* U₂Rh₂Sn (P4/mbm, tetragonal), +4.5% (001) biaxial strain: PBEsol cell parameter a 7.870 Å, lattice constant c 3.288 Å, crystallographic density D_x 13.05 g cm⁻³, ⟨d_NN⟩ 2.828 Å, minimum first-shell distance around U 2.767 Å, longest U bond length in the first coordination shell 2.890 Å; vs experiment: unstrained U2Rh2Sn (P4/mbm): a = 7.534 Å (X-ray diffraction)
* Ti4CN (I-4m2): r2SCAN cell parameter a 4.185 Å, lattice constant c 8.909 Å, crystallographic density D_x 4.630 g cm⁻³, ⟨d_NN⟩ 2.078 Å
* Pb₅SnS₅Se (Pm, monoclinic), uniaxial strain ε = -2% along [100]: HSE06 cell parameter a 7.212 Å, length of lattice vector b 4.236 Å, lattice constant c 10.51 Å, crystallographic density D_x 7.213 g cm⁻³, ⟨d_NN⟩ 2.857 Å, minimum first-shell distance around Se 3.025 Å
* In2SnSe (Fdd2): r2SCAN cell parameter a 9.025 Å, length of lattice vector b 9.029 Å, lattice constant c 13.03 Å, crystallographic density D_x 5.347 g cm⁻³, ⟨d_NN⟩ 2.779 Å
* ordered CdS₀.₂₅Se₀.₅Te₀.₂₅ (P4/mmm, tetragonal), pressure: 4.5 GPa: r2SCAN cell parameter a 3.996 Å, lattice constant c 11.23 Å, crystallographic density D_x 7.106 g cm⁻³, ⟨d_NN⟩ 2.710 Å, minimum first-shell distance around Te 2.825 Å, longest Te bond length in the first coordination shell 2.996 Å
* CsNaZnS₂ (C2/c, monoclinic), uniaxial strain ε = +3% along [100]: HSE06 cell parameter a 8.088 Å, length of lattice vector b 12.02 Å, lattice constant c 6.508 Å, crystallographic density D_x 3.522 g cm⁻³, ⟨d_NN⟩ 2.685 Å, minimum first-shell distance around S 2.380 Å
* Zr3S5Te (P3m1): r2SCAN+D3(BJ) cell parameter a 3.714 Å, lattice constant c 18.07 Å, crystallographic density D_x 4.320 g cm⁻³, ⟨d_NN⟩ 2.599 Å
* V₂Au (C2/m, monoclinic), -0.5% (100) biaxial strain: r2SCAN cell parameter a 9.411 Å, length of lattice vector b 3.155 Å, lattice constant c 6.165 Å, crystallographic density D_x 11.37 g cm⁻³, ⟨d_NN⟩ 2.547 Å, minimum first-shell distance around V 2.461 Å
* dolomite-type MgCdC2O6 (R-3): r2SCAN cell parameter a 4.795 Å, lattice constant c 15.53 Å, crystallographic density D_x 4.135 g cm⁻³, ⟨d_NN⟩ 1.472 Å, minimum first-shell distance around Mg 2.075 Å, longest Mg bond length in the first coordination shell 2.075 Å; vs experiment: a = 4.777, c = 15.641 Å (dolomite type)
* ordered Cu₂HgSi₀.₅Ge₀.₅S₂Se₂ (P1, triclinic), pressure: 4 GPa: HSE06 cell parameter a 6.548 Å, length of lattice vector b 6.600 Å, lattice constant c 7.850 Å, crystallographic density D_x 6.136 g cm⁻³, ⟨d_NN⟩ 2.273 Å, minimum first-shell distance around Ge 2.213 Å
* ScPt₂Ag (P4/mmm, tetragonal): r2SCAN cell parameter a 4.118 Å, lattice constant c 3.859 Å, crystallographic density D_x 13.78 g cm⁻³, ⟨d_NN⟩ 2.822 Å
* Ba₂PtCuSb₂ (P6̄m2, hexagonal), +1.5% (0001) biaxial strain: r2SCAN cell parameter a 4.638 Å, lattice constant c 9.737 Å, crystallographic density D_x 7.111 g cm⁻³, ⟨d_NN⟩ 2.984 Å, minimum first-shell distance around Cu 2.678 Å, longest Cu bond length in the first coordination shell 2.678 Å
* Al2W3Ni (C2), at 8 GPa: PBEsol cell parameter a 4.767 Å, length of lattice vector b 8.141 Å, lattice constant c 4.672 Å, crystallographic density D_x 13.13 g cm⁻³, ⟨d_NN⟩ 2.637 Å, average of the 12 shortest interatomic distances from the Al site 2.708 Å
* RuCo₄Ni (Amm2, orthorhombic): PBEsol cell parameter a 4.005 Å, length of lattice vector b 2.506 Å, lattice constant c 12.99 Å, crystallographic density D_x 10.07 g cm⁻³, ⟨d_NN⟩ 2.458 Å
* Co5CuTi6 (Cmmm): PBEsol cell parameter a 4.166 Å, length of lattice vector b 12.51 Å, lattice constant c 5.939 Å, crystallographic density D_x 6.927 g cm⁻³, ⟨d_NN⟩ 2.541 Å, minimum first-shell distance around Ti 2.532 Å
* C₄H₅N₃Se (P1̄, triclinic): r2SCAN+D3(BJ) cell parameter a 6.439 Å, length of lattice vector b 6.586 Å, crystallographic density D_x 2.050 g cm⁻³, ⟨d_NN⟩ 1.188 Å, minimum first-shell distance around N 1.026 Å, longest N bond length in the first coordination shell 1.318 Å